Simulation summary

* orthorhombic In7AlP2As6 (Pmm2): r²SCAN a 4.239 Å, cell parameter along the b axis 8.538 Å, c-axis lattice parameter 11.93 Å
* orthorhombic MgYHgIn (Imm2): PBEsol a 5.052 Å, cell parameter along the b axis 5.057 Å, c-axis lattice parameter 7.178 Å, calculated density 7.761 g/cm^3, nearest-neighbor distance averaged over all atoms 3.095 Å, average distance between In and its 8 nearest neighbours 3.100 Å
* Ni2Ge (P63/mmc), Be substituting for Ni (14-fold site), 1 in 24: r²SCAN a 3.982 Å, c-axis lattice parameter 5.013 Å, average bond length at the dopant site (14 nearest neighbors) 2.572 Å, relative variation of the volume per atom -0.295 %
* cubic MgZrRuRh (F-43m): r²SCAN a 6.357 Å, calculated density 8.261 g/cm^3, nearest-neighbor distance averaged over all atoms 2.753 Å, smallest interatomic separation 2.753 Å
* ZrRu6P4 (P-6m2): r²SCAN a 6.840 Å, c-axis lattice parameter 3.708 Å
* tetragonal MgTiPdIn (P4mm), palladium-site cobalt, 25% Co doping: r²SCAN a 3.089 Å, c-axis lattice parameter 7.514 Å, average bond length at the dopant site (12 nearest neighbors) 2.807 Å, relative variation of the volume per atom -1.168 %
* LuSBr (Pmmn), As substituting for S, 1 in 8: r²SCAN+D3(BJ) a 3.967 Å, cell parameter along the b axis 5.315 Å, c-axis lattice parameter 7.899 Å, average bond length at the dopant site (4 nearest neighbors) 2.781 Å, relative variation of the volume per atom 0.255 %
* tetragonal Mg2CdZnSe4 (I-42m), selenium-site sulfur, 1 in every 16 substituted: r²SCAN a 5.927 Å, c-axis lattice parameter 11.71 Å, average bond length at the dopant site (4 nearest neighbors) 2.471 Å, relative variation of the volume per atom -0.889 %
* orthorhombic TiTaRuCo (Pmmm): r²SCAN a 3.072 Å, cell parameter along the b axis 4.353 Å, c-axis lattice parameter 4.377 Å
* NaPS3 (P21/m): HSE06 a 6.884 Å, cell parameter along the b axis 8.034 Å, c-axis lattice parameter 9.145 Å
* TiCo (Pm-3m), Ir substituting for Co, 1 in 16: PBEsol a 2.952 Å, average bond length at the dopant site (8 nearest neighbors) 2.608 Å, relative variation of the volume per atom 1.163 %
* cubic BaSrHg4 (F-43m): r²SCAN a 8.874 Å, calculated density 9.763 g/cm^3, nearest-neighbor distance averaged over all atoms 3.314 Å, average distance between Hg and its 6 nearest neighbours 3.138 Å
* Cu3Al (Pmmn): r²SCAN a 4.192 Å, cell parameter along the b axis 5.159 Å, c-axis lattice parameter 4.457 Å
* Ti5Si2Bi (Fmmm), As substituting for Si, 1 in 8: r²SCAN a 9.398 Å, cell parameter along the b axis 9.429 Å, c-axis lattice parameter 12.22 Å, average bond length at the dopant site (9 nearest neighbors) 2.611 Å, relative variation of the volume per atom 0.096 %
* sillimanite (Al2SiO5), silicon-site iron, 1 in every 4 substituted: HSE06 a 7.748 Å, cell parameter along the b axis 5.805 Å, c-axis lattice parameter 7.525 Å, average bond length at the dopant site (4 nearest neighbors) 1.758 Å, relative variation of the volume per atom 1.810 %
* tetragonal TaRuPd2 (P4/mmm), tantalum-site hafnium, 1 in every 8 substituted: r²SCAN a 3.837 Å, c-axis lattice parameter 4.065 Å, average bond length at the dopant site (12 nearest neighbors) 2.799 Å, relative variation of the volume per atom 0.507 %
* trigonal K3DyV2O8 (P-3m1), oxygen-site phosphorus (2-fold site), 12.5% P doping: PBEsol (remark: not the ground state) a 5.891 Å, c-axis lattice parameter 8.558 Å, mean nearest-neighbor distance d_NN of the dopant site 2.209 Å, relative variation of the volume per atom 13.56 %
* monoclinic potassium lutetium tungstate: r²SCAN a 10.64 Å, cell parameter along the b axis 10.25 Å, c-axis lattice parameter 7.484 Å [measured: a = 10.576, b = 10.214, c = 7.487 Å (single crystal, single-crystal X-ray diffraction, on the paper's own axes)]
* tetragonal Y4Sc4CdIn23 (I4/mmm): r²SCAN a 9.103 Å, c-axis lattice parameter 18.18 Å
* monoclinic Sr6N2OF3 (C2/m): r²SCAN a 6.479 Å, cell parameter along the b axis 11.26 Å, c-axis lattice parameter 6.494 Å
* triclinic Hg7Se2Te5 (P1), mercury-site vanadium (site 5 of 7), 1 in every 14 substituted: r²SCAN a 4.596 Å, cell parameter along the b axis 7.877 Å, c-axis lattice parameter 13.52 Å, average bond length at the dopant site (4 nearest neighbors) 2.623 Å, relative variation of the volume per atom -1.242 %
* trigonal ZrMo2O8 (zirconium molybdate) (P-3m1), molybdenum-site zinc, 25% Zn doping: r²SCAN+D3(BJ) a 6.009 Å, c-axis lattice parameter 4.959 Å, average bond length at the dopant site (4 nearest neighbors) 2.001 Å, relative variation of the volume per atom -11.08 %
* tetragonal PdNiGe (P4/nmm), palladium-site gold, 12.5% Au doping: r²SCAN a 3.643 Å, c-axis lattice parameter 6.182 Å, average bond length at the dopant site (13 nearest neighbors) 2.873 Å, relative variation of the volume per atom 1.362 %
* tetragonal MnPt12In3 (P4/mmm): PBEsol a 3.969 Å, c-axis lattice parameter 15.80 Å
* D022 TaPd3, tantalum-site aluminum, 1 in every 9 substituted: r²SCAN a 3.900 Å, c-axis lattice parameter 7.954 Å, average bond length at the dopant site (12 nearest neighbors) 2.781 Å, relative variation of the volume per atom -0.403 %
* Ti4Co7Ge6 (Im-3m), Ni substituting for Ti, 25% Ni: r²SCAN a 7.543 Å, average bond length at the dopant site (12 nearest neighbors) 2.637 Å, relative variation of the volume per atom -1.927 %
* monoclinic Li2AlBSe4 (C2): HSE06 a 8.146 Å, cell parameter along the b axis 9.847 Å, c-axis lattice parameter 5.760 Å, calculated density 3.736 g/cm^3, nearest-neighbor distance averaged over all atoms 2.232 Å, average distance between B and its 4 nearest neighbours 2.070 Å
* In2GaPSb2 (I-4m2): r²SCAN a 4.387 Å, c-axis lattice parameter 18.57 Å
* orthorhombic Mg7ZnO8 (Pmmm): r²SCAN a 2.975 Å, cell parameter along the b axis 5.947 Å, c-axis lattice parameter 8.409 Å
* monoclinic InGa4P2Sb3 (Cm), gallium-site lead (next to 1 P and 3 Sb), 1 in every 12 substituted: r²SCAN a 7.237 Å, cell parameter along the b axis 21.65 Å, c-axis lattice parameter 4.209 Å, average bond length at the dopant site (4 nearest neighbors) 2.861 Å, relative variation of the volume per atom 2.502 %
* L12 CrPt3 (Pm-3m): PBEsol a 3.860 Å, calculated density 18.40 g/cm^3, nearest-neighbor distance averaged over all atoms 2.729 Å, average distance between Cr and its 12 nearest neighbours 2.729 Å [measured: a = 3.873 Å (diffraction)]
* BiIn2SbTe6 (Cm), Se substituting for Te (site 6 of 6), 1 in 18: rVV10 a 7.619 Å, cell parameter along the b axis 4.389 Å, c-axis lattice parameter 20.18 Å, average bond length at the dopant site (3 nearest neighbors) 2.776 Å, relative variation of the volume per atom -1.050 %